Ag2BiO3 (Pc): theory against experiment

### Volume
| source | value | notes |
|---|---|---|
| SevenNet-0 (machine-learned potential) | 15.95 Å³/atom | calculated |
| MACE-MPA-0 (machine-learned potential) | 15.89 Å³/atom | calculated |
| r²SCAN | 15.22 Å³/atom | calculated |
| PBEsol | 15 Å³/atom | calculated |
| HSE06 | 15.28 Å³/atom | calculated |
| r2SCANh | 15.11 Å³/atom | calculated |
| expt. | 14.99 Å³/atom | diffraction |